Calculated properties

When C4H12F4O2Se2Sn2 (space group P-1) (under 1.5 GPa pressure) is calculated with r²SCAN+D3(BJ), the volume is 10.8 Å³/atom. We ran rVV10 on F (space group R-3m) (remark: doubtful: two programs disagree under rVV10) and found that its volume is 14.2 Å³/atom. We ran PBEsol on GeSi2O6 (space group C222) ((001) plane strained biaxially by -1.6%) and found that its volume is 14.7 Å³/atom. We ran PBEsol on MoCu3Te4 (space group P-43m) and found that its volume is 24.1 Å³/atom. We ran PBEsol on RbRaF6 (space group P-3) and found that its volume is 17.2 Å³/atom. When In2BP2As (space group Cm) is calculated with PBEsol, the volume is 20.6 Å³/atom. We ran rVV10 on NbMoSe4 (space group Pmma) and found that its volume is 22.0 Å³/atom. When LaAg5Se4 (space group C2/m) ((100) plane strained biaxially by -1.6%) is calculated with MACE-MPA-0 (machine-learned potential), the volume is 24.6 Å³/atom. When Al5BNP3As2 (space group Pm) ((100) plane strained biaxially by -1%) is calculated with PBEsol, the volume is 17.4 Å³/atom. When CdZnTe2 (space group P3m1) is calculated with PBEsol, the volume is 31.0 Å³/atom. We ran PBEsol on Al7PSb6 (space group I-4m2) and found that its volume is 27.9 Å³/atom. We ran r²SCAN on RbSeO2F (space group P21/m) ((001) plane strained biaxially by -1.6%) and found that its volume is 19.6 Å³/atom. When HfRuSi (space group Pnma) is calculated with PBEsol, the volume is 15.5 Å³/atom. We ran HSE06 on Lu4Sn3GeO14 (space group R-3m) and found that its volume is 12.1 Å³/atom. When CrS (space group P63/mmc) is calculated with MS-PBEl (remark: not the ground state), the volume is 16.8 Å³/atom. Measurements on it find a volume of 14.81 Å³/atom (diffraction). When Pb3CdSSe3 (space group Imm2) (+2% [100] uniaxial strain) is calculated with r²SCAN+rVV10, the volume is 27.1 Å³/atom.